{"compound": "cubic CoSi", "space_group": "Fm-3m, cubic", "method": "SevenNet-0 (machine-learned potential)", "V/N [Å3/atom]": 12.1}
{"compound": "tetragonal CoMnTi2", "space_group": "P4/mmm, tetragonal", "method": "GGA-PBE", "remark": "doubtful", "DOS within ~0.2 eV of E_F [states/eV per atom]": 0.469, "DOS spin polarization near E_F [%]": 12.36}
{"compound": "half-Heusler ZrCoSb", "space_group": "F-43m", "method": "r2SCAN meta-GGA", "effective mass of electrons [m_e]": 1.66}
{"compound": "trigonal GeSc4Te7", "space_group": "P-3m1, trigonal", "method": "rev-vdW-DF2", "remark": "without LO-TO splitting", "highest Γ-point phonon frequency [1/cm]": 253}
{"compound": "trigonal NiTe2Zn", "space_group": "P-3m1, trigonal", "method": "GGA-PBEsol", "theoretical density [g/cm^3]": 7.840, "average nearest-neighbor distance [Å]": 2.657, "length of lattice vector a [Å]": 4.219, "unit-cell edge length c [Å]": 5.210, "average distance from the Zn site to its 8 nearest neighbors [Å]": 2.767}
{"compound": "trigonal Se", "space_group": "P3_221, trigonal", "system": "under uniaxial strain of +2% in the [0001] direction, other dimensions fixed", "method": "HSE06@PBE", "calculated direct gap E_g,dir [eV]": 0.871, "experiment": "unstrained Se (P3221): smallest direct gap = 1.95 eV (at an unstated temperature)"}
{"compound": "rhombohedral C2TiV", "space_group": "R-3m, rhombohedral", "system": "shear strain of +1.12% between the [1-100] and [0001] directions", "method": "LDA (VWN)", "DOS within ~0.2 eV of E_F [states/eV per atom]": 0.421, "Fermi velocity averaged over the Fermi surface [10⁵ m/s]": 4.023}
{"compound": "trigonal MgO2Zn", "space_group": "P3m1, trigonal", "system": "(0001) biaxial strain, ε = +1%", "method": "WC", "calculated E_gap [eV]": 1.71, "experiment": "MgO2Zn (alloy, P63mc): band gap = 4.5 eV (film)"}
{"compound": "orthorhombic HfNbO8Zr2", "space_group": "Pmm2, orthorhombic", "system": "uniaxial strain ε = -0.8% along [001]", "method": "GGA-PBE", "length of lattice vector a [Å]": 3.604, "cell length b [Å]": 3.604, "unit-cell edge length c [Å]": 10.35, "theoretical density [g/cm^3]": 7.185, "average nearest-neighbor distance [Å]": 2.069, "minimum first-shell distance around Hf [Å]": 2.070}
{"compound": "Heusler Fe2SnTi", "space_group": "Fm-3m, cubic", "system": "(001) biaxial strain, ε = -1%", "method": "GGA-PBE", "remark": "doubtful", "DOS within ~0.2 eV of E_F [states/eV per atom]": 0.131}
{"compound": "In2SeS", "space_group": "R3m", "method": "optB88-vdW", "wavenumber of the lowest-lying optical phonon at the Brillouin zone centre (negative if imaginary) [1/cm]": 42.47}
{"compound": "hexagonal CaCdMg10", "space_group": "P6/mmm, hexagonal", "method": "GGA-PBE", "V/N [Å3/atom]": 26.2}